Simulation summary

CaBaH₄ (space group Pmc2₁) was studied in r2SCAN meta-GGA, where its formation energy equals -0.62 eV per atom.
In experiments on ZrTiO4 (ordered (low-temperature form)), the static permittivity is 39.7 (ceramic, at 8.5 GHz, 96% dense, slow cooled, cation-ordered). Within r2SCAN meta-GGA, zirconium titanate (space group Pc) is found to have a static dielectric constant of 26.6.
Ga₂BeI₄ (space group P1) was studied in r2SCAN+rVV10, where its net magnetic moment equals 0.00 μB per atom.
Within r2SCAN+rVV10, aluminum oxybromide (space group Iba2) is found to have a net magnetic moment of 0.00 μB per atom.
Within HSE06 hybrid DFT, Pb₃SrO₆ (space group R3) is found to have a theoretical band gap of 0.98 eV.
In the lab, CdO (Fm-3m) shows a volume of 12.95 Å³/atom (diffraction). monteponite (cadmium oxide) was studied in HSE06 hybrid DFT, where its volume equals 13.0 Å³ per atom.
Within HSE06 hybrid DFT, K3Ba3AsP2 (space group Cmcm) is found to have a theoretical least direct gap of 1.21 eV.
Rh₂TcMo (space group P6̄m2) was studied in r2SCAN meta-GGA, where its net magnetic moment equals 0.00 μB per atom.
Pb2TeSe (space group R-3m) was studied in HSE06+D3, where its formation energy equals -0.52 eV per atom.
MnLiSb (space group P4/nmm) was studied in HSE06 hybrid DFT, where its theoretical least direct gap equals 1.52 eV.
Within r2SCAN meta-GGA, SrLaPt2Sb2 (space group Imm2) is found to have a formation energy of -1.20 eV per atom.
Within HSE06 hybrid DFT, sodium lanthanum sulfide (space group R3̄m) is found to have a theoretical band gap of 3.34 eV.